At the DFT-r2SCAN level, rock-salt SnAs (space group Fm-3m) (remark: not checked against measurements; the phonons aren't converged) shows a λ of 0.555, a transport EPC constant λ_tr of 0.644 and a logarithmically averaged phonon energy ħω_log of 13.5 meV. In experiments on SnAs (Fm-3m), the electron–phonon coupling constant is 0.66 (single crystal, by McMillan's formula, inverted McMillan equation from Tc and calorimetric Debye temperature).